{"compound": "Gd(CN2)Cl", "space_group": "P2_1/m", "method": "r2SCAN", "average volume per atom [Å³ per atom]": 14.6}
{"compound": "Zr3Ag2In4", "space_group": "C2/m", "method": "r2SCAN", "average volume per atom [Å³ per atom]": 21.1}
{"compound": "CaRh2In", "space_group": "P4/mmm", "method": "r2SCAN", "average volume per atom [Å³ per atom]": 17.5}
{"compound": "TlCaBr3 (thallium calcium bromide)", "space_group": "Cmcm", "method": "r²SCAN+rVV10", "average volume per atom [Å³ per atom]": 31.7}
{"compound": "TiV2Cr", "space_group": "P4/mmm", "method": "r2SCAN", "average volume per atom [Å³ per atom]": 14.2}
{"compound": "PdGeTe", "space_group": "F-43m", "method": "r2SCAN", "average volume per atom [Å³ per atom]": 22.1}
{"compound": "ScAu", "space_group": "Cmcm", "method": "r2SCAN", "average volume per atom [Å³ per atom]": 20.0, "lab value": "ScAu (Pm-3m): volume 19.14 Å³/atom (diffraction)"}
{"compound": "FeCo2GaN", "space_group": "P4/mmm", "method": "r2SCAN", "average volume per atom [Å³ per atom]": 10.5}
{"compound": "KBrO3 (potassium bromate)", "space_group": "R3m", "method": "r2SCAN", "average volume per atom [Å³ per atom]": 16.9, "lab value": "volume 16.95 Å³/atom (diffraction)"}
{"compound": "CsAtF2", "space_group": "R-3m", "method": "r2SCAN", "average volume per atom [Å³ per atom]": 34.0}
{"compound": "Li2ThS3", "space_group": "C2/m", "method": "r2SCAN", "average volume per atom [Å³ per atom]": 21.4}
{"compound": "Mg2Ni3Si", "space_group": "P6_3/mmc", "method": "r2SCAN", "average volume per atom [Å³ per atom]": 12.9}
{"compound": "La5ScAg4", "space_group": "P4/mmm", "method": "r2SCAN", "average volume per atom [Å³ per atom]": 28.5}
{"compound": "Zr4NbZn5", "space_group": "P4/mmm", "method": "r2SCAN", "average volume per atom [Å³ per atom]": 17.9}
{"compound": "CsNaPuBr6", "space_group": "P-31c", "method": "r²SCAN+rVV10", "average volume per atom [Å³ per atom]": 40.9}
{"compound": "Sr2Pd6Ge", "space_group": "P-3m1", "method": "r2SCAN", "average volume per atom [Å³ per atom]": 19.0}